First-principles data

With PBE, we obtain for V3WO8 (P2/m) a density of states within about 0.4 eV of the Fermi energy of 0.434 states/eV per atom, a spin polarization P close to the Fermi level of 79.65 % and a highest spin moment of any atom of 1.599 Bohr magnetons.
Calculations on Al2B4N5As (Cm) with r2SCAN (remark: doubtful: the cells may differ in a second way, such as a distortion that only some of them made, so their differences needn't come from the stated change) yield a density of states within about 0.4 eV of the Fermi energy of 0.049 states/eV per atom.
Calculations on Zr2TaCo2Si3 (Cmc21) ((001)-plane biaxial strain: -1.6%) with PBE yield a density of states within about 0.4 eV of the Fermi energy of 0.643 states/eV per atom.
With PBE, we obtain for MoReS3Se (P-6m2) (ε_biax = +3% in the (0001) plane, all other strains zero) a density of states within about 0.4 eV of the Fermi energy of 0.503 states/eV per atom.
Calculations on W3Ru2Si10 (C2/m) with revTPSS yield a density of states within about 0.4 eV of the Fermi energy of 0.193 states/eV per atom.
Calculations on Ru5CuAl6 (Cmmm) (-3.6% axial strain in the [001] direction) with LDA yield a density of states within about 0.4 eV of the Fermi energy of 0.495 states/eV per atom.
With PBEsol, we obtain for Si3P4 (I-43d) a density of states within about 0.4 eV of the Fermi energy of 0.299 states/eV per atom.
Calculations on NiPt (R-3m) (no spin) with LDA (remark: doubtful) yield a density of states within about 0.4 eV of the Fermi energy of 1.819 states/eV per atom.
Calculations on PbHf3Se8 (Cmmm) with PBEsol yield a density of states within about 0.4 eV of the Fermi energy of 0.428 states/eV per atom.
With rev-vdW-DF2, we obtain for ZnFeSe2 (P-4m2) (+2% axial strain in the [001] direction) (remark: doubtful) a density of states within about 0.4 eV of the Fermi energy of 0.750 states/eV per atom.
Calculations on Ti2NbVO8 (Pmmm) (ε_biax = +2% in the (100) plane, all other strains zero) with PBE yield a density of states within about 0.4 eV of the Fermi energy of 0.404 states/eV per atom, a spin polarization P close to the Fermi level of 63.00 % and a highest spin moment of any atom of 1.301 Bohr magnetons.
Calculations on HfW2VO8 (P-4m2) (at the lattice parameters of HfTi2VO8) with r2SCAN yield a density of states within about 0.4 eV of the Fermi energy of 0.378 states/eV per atom, a spin polarization P close to the Fermi level of 20.95 % and a highest spin moment of any atom of 1.960 Bohr magnetons.
With PBE, we obtain for bilayer Ruddlesden-Popper Sr3Mo2O7 ((001)-plane biaxial strain: -1%) a density of states within about 0.4 eV of the Fermi energy of 0.378 states/eV per atom and a mean in-plane stress σ_∥ (positive = tensile) of -2.991 GPa.
With LDA, we obtain for W5MoN6 (P-6m2) (pressure: 10 GPa) a density of states within about 0.4 eV of the Fermi energy of 0.479 states/eV per atom.
With PBE, we obtain for Nb3WO8 (Immm) (-1% axial strain in the [010] direction) a density of states within about 0.4 eV of the Fermi energy of 0.459 states/eV per atom.
With PBE, we obtain for TaV2C3 (P-6m2) a density of states within about 0.4 eV of the Fermi energy of 0.566 states/eV per atom.
Calculations on Fe6PtNi5 (P4/mmm) (uniaxial [110] strain of +1.6%, laterally clamped) with PBE yield a density of states within about 0.4 eV of the Fermi energy of 0.810 states/eV per atom, a spin polarization P close to the Fermi level of -53.96 %, a highest spin moment of any atom of 2.744 Bohr magnetons, an energy relative to the unstrained structure of 2.208 meV per atom and a uniaxial normal stress (compression negative) of 3.925 GPa.
With PBEsol, we obtain for HfTi2Nb3N6 (C2/m) a density of states within about 0.4 eV of the Fermi energy of 0.420 states/eV per atom, a shear modulus (VRH average) of 164.3 GPa and a Young's modulus (Voigt–Reuss–Hill average) of 418.1 GPa.
Calculations on HfVN2 (P3m1) with r2SCAN yield a density of states within about 0.4 eV of the Fermi energy of 0.542 states/eV per atom.
Calculations on TaW2PtSe8 (P-6m2) with LDA yield a density of states within about 0.4 eV of the Fermi energy of 0.411 states/eV per atom.
With LDA, we obtain for Mo6AgS8 Chevrel phase (remark: doubtful) a density of states within about 0.4 eV of the Fermi energy of 0.471 states/eV per atom.
Calculations on InB3P4 (Amm2) with r2SCAN yield a density of states within about 0.4 eV of the Fermi energy of 0.092 states/eV per atom.
Calculations on Ti2Mo2C3Si (P63/mmc) (ε_biax = -2.4% in the (0001) plane, all other strains zero) with PBE yield a density of states within about 0.4 eV of the Fermi energy of 0.449 states/eV per atom, an energy relative to the unstrained structure of 24.21 meV per atom and a mean in-plane stress σ_∥ (positive = tensile) of -14.50 GPa.
With LAK, we obtain for cubic Mo4GaSe8 (remark: doubtful) a density of states within about 0.4 eV of the Fermi energy of 0.335 states/eV per atom and a spin polarization P close to the Fermi level of -57.40 %.
Calculations on TiMo2WTe8 (Pmm2) with r2SCAN+rVV10 yield a density of states within about 0.4 eV of the Fermi energy of 0.343 states/eV per atom.
Calculations on IrPt2Ni5Si8 (Pm) ((001)-plane biaxial strain: +1.2%) with r2SCAN+rVV10 yield a density of states within about 0.4 eV of the Fermi energy of 0.251 states/eV per atom, an energy relative to the unstrained structure of 4.257 meV per atom and a mean in-plane stress σ_∥ (positive = tensile) of 4.295 GPa.
Calculations on Hf5SnN6 (C2/m) ((010)-plane biaxial strain: -1.2%) with PBEsol yield a density of states within about 0.4 eV of the Fermi energy of 0.291 states/eV per atom, an energy relative to the unstrained structure of 4.611 meV per atom and a mean in-plane stress σ_∥ (positive = tensile) of -5.009 GPa.
In the lab, TiFe2 (P63/mmc) shows an ordered moment of 1.4 μB (for Fe, the largest, on the 6h site, at 4 K). With r2SCAN, we obtain for C14 Laves phase TiFe2 (P63/mmc) (remark: doubtful) a density of states within about 0.4 eV of the Fermi energy of 0.634 states/eV per atom, a spin polarization P close to the Fermi level of -15.04 % and a highest spin moment of any atom of 2.497 Bohr magnetons.
Calculations on ordered ZrS0.5Se0.75Te0.75 (P3m1) with LDA yield a density of states within about 0.4 eV of the Fermi energy of 0.459 states/eV per atom.
With PBE, we obtain for BaSrHfNbO6 (I-4m2) a density of states within about 0.4 eV of the Fermi energy of 0.235 states/eV per atom.
With PBE, we obtain for La2MgIn9 (P-3m1) ((0001)-plane biaxial strain: +3%) a density of states within about 0.4 eV of the Fermi energy of 0.586 states/eV per atom and a mean in-plane stress σ_∥ (positive = tensile) of 2.451 GPa.
With PBEsol, we obtain for CoFeNi2 (Pmmm) (remark: not the ground state) a density of states within about 0.4 eV of the Fermi energy of 1.643 states/eV per atom and a highest spin moment of any atom of 2.341 Bohr magnetons.